TPSS gives scheelite-type YVO4 (space group I41/a) a calculated largest eigenvalue gap in the neighborhood of the Fermi level of 2.909 eV and a calculated E_LUMO − E_HOMO of 2.909 eV. When YVO4 (I41/amd) is measured, the optical gap is 4.0 eV (absorption edge, approximate).
sX-LDA gives manganese at the yttrium position in fergusonite yttrium niobate (substituted fraction x = 1/4) a calculated largest eigenvalue gap in the neighborhood of the Fermi level of 2.456 eV, a calculated E_LUMO − E_HOMO of 2.456 eV, a net magnetic moment of the simulation cell (spin only) of 4 μB and a largest atomic spin magnetic moment of 4.065 μB. As measured, undoped YNbO4 (monoclinic fergusonite, C2/c) has a band gap of 4.56 eV (powder, 300 K, diffuse reflectance).
r2SCAN gives a neutral vacancy on the Pb sublattice (VPb) in Pb2CdTe3 (space group Immm) (30-atom cell) a calculated largest eigenvalue gap in the neighborhood of the Fermi level of 0.445 eV and a calculated E_LUMO − E_HOMO of 0.000 eV.
PBE0 predicts that a neutral Ti vacancy (next to 3 S and 3 Se) in TiSnS3Se (space group P3m1) (36-atom cell) has a calculated largest eigenvalue gap in the neighborhood of the Fermi level of 1.512 eV and a calculated E_LUMO − E_HOMO of 1.512 eV.